{"formula": "CaAs3", "sg": "#2", "xc": "r²SCAN+rVV10", "volume [Å³/atom]": 23, "lab value": "volume = 22.86 Å³/atom (diffraction)"}
{"formula": "Ca3AsN", "sg": "Pm-3m", "xc": "GGA-PBEsol", "volume [Å³/atom]": 21, "lab value": "Ca3AsN (Pnma): volume = 21.59 Å³/atom (diffraction)"}
{"formula": "defect chalcopyrite ZnIn2Se4", "xc": "r²SCAN", "formation energy [eV/atom]": -0.8}
{"formula": "Li4MnN5", "sg": "P-3", "xc": "GGA-PBE", "volume [Å³/atom]": 13}
{"formula": "Nd2CrN3S", "sg": "P4/nmm", "xc": "r²SCAN", "density [g/cm³]": 6.68, "states at Fermi level [per eV per atom]": 0.34}
{"formula": "HfGa4", "sg": "#129", "xc": "GGA-PBE", "density [g/cm³]": 8.54, "energy above competing phases [meV/atom]": 11, "cohesive energy [eV/atom]": 3.67, "states at Fermi level [per eV per atom]": 0.32}
{"formula": "Ba2PCl", "sg": "R-3m", "xc": "HSE06", "calculated least direct gap [eV]": 1.90}
{"formula": "Hf2SnS5", "sg": "P3m1", "xc": "GGA-PBE", "volume [Å³/atom]": 29}
{"formula": "PaO2F", "sg": "P3m1", "xc": "r²SCAN+rVV10", "bulk modulus [GPa]": 156}
{"formula": "BaSrZr2O6", "sg": "#121", "xc": "r²SCAN", "volume [Å³/atom]": 14}
{"formula": "Li3B2Cl9", "sg": "P21", "xc": "r²SCAN", "calculated band gap [eV]": 4.2}
{"formula": "Mg3SbN", "sg": "#221", "xc": "diffusion Monte Carlo on cohesion (with LDA's fixed nodes, against r²SCAN)", "correction by diffusion Monte Carlo to the cohesive energy [eV per atom]": -0.13}
{"formula": "SnSb2Te4", "sg": "#166", "xc": "HSE06", "calculated least direct gap [eV]": 0.46}
{"formula": "ScOBr", "sg": "#59", "xc": "HSE06", "calculated band gap [eV]": 4.8}
{"formula": "CsTaS3", "sg": "Pna21", "xc": "r²SCAN+rVV10", "volume [Å³/atom]": 28}
{"formula": "Sb2O3", "sg": "#84", "xc": "GGA-PBE", "volume [Å³/atom]": 16, "lab value": "Sb2O3 (Fd-3m): volume = 17.17 Å³/atom (diffraction)"}
{"formula": "CoMnO3", "sg": "#161", "xc": "r²SCAN+U", "volume [Å³/atom]": 10}
{"formula": "KLaO2", "sg": "#166", "case": "gap: HSE06, wavelength: 589, thickness: 500", "xc": "r²SCAN with independent particles and HSE06's gap", "electronic permittivity by independent particles": 3.37}
{"formula": "SrGd6Pd3", "sg": "#186", "xc": "r²SCAN", "magnetic moment [μB/atom]": 4.8}
{"formula": "Rb2SbBrCl4", "sg": "#8", "xc": "a fit to the RPA's screening (on r²SCAN's bands)", "inverse range of the screening [Å⁻¹]": 1.22}
{"formula": "K2AlCrF6", "sg": "#225", "xc": "r²SCAN+U", "calculated least direct gap [eV]": 0.12}
{"formula": "Ba2Rh3In", "sg": "P63/mmc", "xc": "r²SCAN", "density [g/cm³]": 8.76, "energy above competing phases [meV/atom]": 65, "cohesive energy [eV/atom]": 4.08, "states at Fermi level [per eV per atom]": 0.53}
{"formula": "LuTi2Se4", "sg": "C2/m", "xc": "r²SCAN", "volume [Å³/atom]": 22}
{"formula": "MgIn2Te4", "sg": "#121", "xc": "HSE06", "volume [Å³/atom]": 36}